DFT results

[r2SCAN+rVV10] YSnTe2Se2 (P4/nmm): mean atomic volume = 27.4 Å^3/atom
[r2SCAN] Bi4Hf3Pd4 (I-42m, #121): mean atomic volume = 24.0 Å^3/atom
[r2SCAN] AsReTe (Pmn2_1, #31): mean atomic volume = 20.1 Å^3/atom
[r2SCAN+D4] Cd(NH3)2Cl2 (C2/m): mean atomic volume = 12.0 Å^3/atom
[r2SCAN] Al2C2Ge (P-3m1, #164): mean atomic volume = 12.6 Å^3/atom
[r2SCAN+D4] AcBrTe (Pmmn, #59): mean atomic volume = 41.7 Å^3/atom
[r2SCAN] Cl6MgO4Tb4 (P-3m1, #164): mean atomic volume = 21.0 Å^3/atom
[r2SCAN] C4O4Zn (I-4, #82): mean atomic volume = 12.0 Å^3/atom
[r2SCAN+rVV10] La3InB (Pm-3m): mean atomic volume = 30.1 Å^3/atom
[r2SCAN] BaCd2Sn2 (I4/mmm, #139): mean atomic volume = 29.5 Å^3/atom
[r2SCAN+rVV10] Be2CaCl6 (Cm, #8): mean atomic volume = 26.9 Å^3/atom
[r2SCAN] BInO2 (R-3c, #167): mean atomic volume = 16.2 Å^3/atom
[r2SCAN] Co3ScO6 (C2/m): mean atomic volume = 9.9 Å^3/atom
[r2SCAN+rVV10] InAlSi2Te6 (R3): mean atomic volume = 30.1 Å^3/atom
[HSE06+D3] BrIn (P2_13, #198): mean atomic volume = 32.8 Å^3/atom; vs measured: BrIn (Cmcm): volume = 32.67 Å³/atom (diffraction)
[r2SCAN+rVV10] CaGa3 (Cmcm, #63): mean atomic volume = 20.5 Å^3/atom
[r2SCAN+rVV10] Hg4As2IBr (Pmma): mean atomic volume = 31.9 Å^3/atom
[r2SCAN+rVV10] Au2Sr (P6/mmm, #191): mean atomic volume = 24.8 Å^3/atom; vs measured: Au2Sr (Imma): volume = 24.15 Å³/atom (diffraction)
[r2SCAN+rVV10] K2NiC2 (P-3m1): mean atomic volume = 21.9 Å^3/atom
[r2SCAN] C3Ca2 (C2/m, #12): mean atomic volume = 14.6 Å^3/atom
[r2SCAN] ZrPtGe (F-43m): mean atomic volume = 19.6 Å^3/atom; vs measured: ZrPtGe (Pnma): volume = 16.91 Å³/atom (295 K, diffraction)
[r2SCAN] As2P7Sn12 (P-3m1, #164): mean atomic volume = 23.6 Å^3/atom
[PBEsol] GaTaTc2 (Fm-3m, #225): mean atomic volume = 14.8 Å^3/atom
[r2SCAN+rVV10] LiZnSb (F-43m): mean atomic volume = 20.1 Å^3/atom